First-principles data

Compound	Symmetry	Case	Functional	Remark	Result	measured
ordered Fr₂Se₀.₅S₂.₅	No. 8	-	DFT (r2SCAN)	-	mean distance from Se to its nearest neighbour 2.230 Å; mean distance from S to its nearest neighbour 2.145 Å	-
Zr₂AgAl	No. 123	+0.5% axial strain in the [110] direction	hybrid DFT (HSE06)	-	volume 19.4 Å³/atom	-
ZrAuAl	No. 194	-	DFT (LDA)	-	computed band gap 0.00 eV	-
CsTe	No. 55	-	DFT (r2SCAN)	-	lattice constant a 6.206 Å; lattice constant b 11.72 Å; lattice constant c 5.053 Å; density 4.708 g/cm³; mean distance to the nearest neighbour 3.322 Å; mean distance from Cs to its 11 nearest neighbours 4.000 Å	a = 11.629, b = 6.128, c = 4.96 Å (Rietveld refinement of powder diffraction data, on the paper's own axes)
chalcopyrite AgAlSe₂	-	under 2 GPa	HLE16	-	computed smallest direct gap 2.597 eV	AgAlSe2 (chalcopyrite, I-42d) at ambient pressure: band gap = 2.55 eV
HgSiF₆	No. 148	-	PBE0	-	volume 13.5 Å³/atom	-
Zr₂P₂O	No. 12	-	DFT (r2SCAN)	-	shortest distance from O to its first shell of neighbours 2.052 Å; longest distance from O to its first shell of neighbours 2.135 Å	-
ZrGaTl2	I4/mmm	-	hybrid DFT (HSE06)	-	volume 21.7 Å³/atom	-
In7As5Sb2	I-4m2	-	PET-OMat-S (machine-learned potential)	without LO-TO splitting	highest zone-center phonon frequency 204 cm-1	-
HfMo	Cmme	-	rSCAN	-	density of states within about 0.2 eV of the Fermi level 0.984 states/eV per atom; mean Fermi velocity 3.929 10⁵ m/s	-
GeSi₁₁	No. 115	-	PET-OMat-S (machine-learned potential)	-	shear modulus (Hill average) 59.08 GPa; Young's modulus (Hill average) 143.8 GPa; elastic constant C11 172.7 GPa; elastic constant C12 27.54 GPa; elastic constant C13 54.33 GPa; elastic constant C33 144.0 GPa	-
CaLi	No. 221	-	hybrid DFT (HSE06)	-	computed band gap 0.00 eV	-